Computed values

monoclinic Pt₆SiGe₃ (C2/m, monoclinic) was studied in r²SCAN+SOC, where its volume equals 15.8 Å³/atom.
4H-metallic silver (-2% (0001) biaxial strain) was studied in r²SCAN, where its volume equals 16.9 Å³/atom. Experiment gives unstrained Ag (P63/mmc) a volume of 18.04 Å³/atom (diffraction).
orthorhombic GeO₂ (germanium(IV) oxide) (Pna2₁, orthorhombic) was studied in ωB97X, where its volume equals 15.9 Å³/atom. Experiment gives GeO2 (P42/mnm) a volume of 9.21 Å³/atom (diffraction).
Within Tersoff (force field), hexagonal-diamond Ge (P63/mmc) is found to have a volume of 22.6 Å³/atom. Measurements on Ge (Fd-3m) find a volume of 22.63 Å³/atom (diffraction).
Within PET-OMAD-S (machine-learned potential), rhombohedral Al₄PAs₃ (R3m, rhombohedral) (under 2 GPa) is found to have a volume of 21.7 Å³/atom.
Within GGA-PBEsol, ZnInAlS4 (I-4) is found to have a volume of 21.7 Å³/atom.
monoclinic Ga₂SbTe₃Se (Cm, monoclinic) was studied in HSE, where its volume equals 30.8 Å³/atom.
orthorhombic YCo₂B₂ (Fddd, orthorhombic) was studied in GGA-PBEsol, where its volume equals 11.7 Å³/atom. In experiments on YCo2B2 (I4/mmm), the volume is 11.84 Å³/atom (diffraction).
orthorhombic Rb₃Li₂I₅ (Immm, orthorhombic) was studied in GGA-PBEsol, where its volume equals 36.9 Å³/atom.
Within WC, fcc gold (uniaxial strain ε = +0.75% along [111]) (remark: doubtful: the k-mesh, or the interpolation on it, may be too coarse) is found to have a volume of 17.3 Å³/atom. As measured, unstrained Au (Fm-3m) has a volume of 16.88 Å³/atom (293 K, diffraction).
Within PET-OMAD-S (machine-learned potential), fluorite-type PtAl2 (Fm-3m) (-1.2% uniaxial strain along [001]) is found to have a volume of 17.0 Å³/atom. In experiments on unstrained PtAl2 (Fm-3m), the volume is 17.20 Å³/atom (diffraction).
hexagonal MgAg₂Zn₃ (P6/mmm, hexagonal) was studied in PET-OMAD-S (machine-learned potential), where its volume equals 16.7 Å³/atom.